Computed values

compound, space group, system, method, result, measured
Sc₂ZrGaC, P4/mmm, on the lattice of Sc2TiGaC, WC, computed energy gap 0.00 eV, -
2H-WSe₂, -, at 1.5 GPa, rev-vdW-DF2, average volume per atom 20.0 A^3/atom, WSe2 (P63/mmc) at ambient pressure: volume 20.15 Å³/atom (diffraction)